Calculated properties

HSEsol gives Ba4Ag3Ge20 (#223) an atomic volume of 23.1 Å^3/atom. When it is measured, the volume is 23.59 Å³/atom (diffraction). revPBE+D3 predicts that Ni3(BO3)2 (Pnnm) (remark: D3 may have made this false) has an atomic volume of 9.2 Å^3/atom. In experiments on it, the volume is 9.07 Å³/atom (diffraction).